r2SCAN run on CsO3Br in R3m finished: mass per unit volume = 4.316 g cm⁻³, average nearest-neighbour interatomic distance = 1.982 Å, lattice constant a = 6.507 Å, mean bond length between the Cs site and its 9 nearest neighbours = 3.273 Å; vs experimental value: a = 6.507, c = 8.232 Å
PBEsol run on hcp Y in P63/mmc finished: mass per unit volume = 4.721 g cm⁻³, average nearest-neighbour interatomic distance = 3.475 Å, lattice constant a = 3.602 Å, c-axis lattice parameter = 5.567 Å, mean bond length between the Y site and its 12 nearest neighbours = 3.538 Å; vs experimental value: density 4.469 g/cm³ (α, hcp), a = 3.647, c = 5.731 Å (α)
PBEsol run on Ba2ZnN2 in I4/mmm finished: mass per unit volume = 5.577 g cm⁻³, average nearest-neighbour interatomic distance = 2.135 Å, lattice constant a = 4.131 Å, c-axis lattice parameter = 12.84 Å, mean bond length between the Ba site and its 5 nearest neighbours = 2.863 Å; vs experimental value: a = 4.152, c = 13.055 Å (diffraction)
PBEsol run on cuprous oxide in Pn-3m, [001] axis strained uniaxially by +1% finished: mass per unit volume = 6.266 g cm⁻³, average nearest-neighbour interatomic distance = 1.833 Å, shortest bond length from O to its first coordination sphere = 1.833 Å, maximum first-shell bond length around oxygen = 1.833 Å, mean transverse strain ε_trans = -0.471 %; vs experimental value: unstrained Cu2O (cuprite, Pn-3m): density 6.14 g/cm³ (298 K, specific gravity)